We ran SevenNet-l3i5 (machine-learned potential) on HfGeSiS6 (P2, No. 3) and found that its formation energy per atom is -0.6 eV/atom. We ran MACE-MPA-0 (machine-learned potential) on tetragonal PbBaO3 (I4/mcm, No. 140) and found that its formation energy per atom is -1.8 eV/atom. We ran DFT-PBEsol on Ti2WHfSi4 (Pm, No. 6) and found that its formation energy per atom is -0.6 eV/atom. When W2S3Se (Pm) is calculated with PBE+D3(BJ), the formation energy per atom is -0.9 eV/atom. We ran DFT (r2SCAN) on CuMgO2 (Ama2, No. 40) (remark: doubtful: it includes the strain energy of another functional's geometry) and found that its formation energy per atom is -1.7 eV/atom. When demicheleite-(Cl) (BiSCl) (Pnma, No. 62) is calculated with revPBE (remark: doubtful: it includes the strain energy of another functional's geometry), the formation energy per atom is -0.6 eV/atom. As measured, it has a formation enthalpy of -208 kJ/mol, or -0.717 eV per atom (give or take 0.023, at 298 K, from decomposition pressures). We ran DFT (r2SCAN) on MgCaSi2O6 diopside and found that its formation energy per atom is -3.2 eV/atom. In experiments on it, the formation enthalpy is -3206.2 kJ/mol (diopside, 298 K). When SnAuNi2 (Fm-3m, No. 225) is calculated with DFT-PBE, the formation energy per atom is 0.0 eV/atom. When Mn2CoAgSb2 (R3m) is calculated with PET-OMat-S (machine-learned potential), the formation energy per atom is 0.0 eV/atom. We ran DFT-PBEsol on Ni2PtRuZr2Si4 (C222, No. 21) (remark: doubtful: it includes the strain energy of another functional's geometry) and found that its formation energy per atom is -0.9 eV/atom. We ran PBE+U on CrV9O15F5 (Amm2, No. 38) and found that its formation energy per atom is -2.6 eV/atom. We ran SevenNet-l3i5 (machine-learned potential) on PdNi3Ge2Si2 (Pm) and found that its formation energy per atom is -0.4 eV/atom.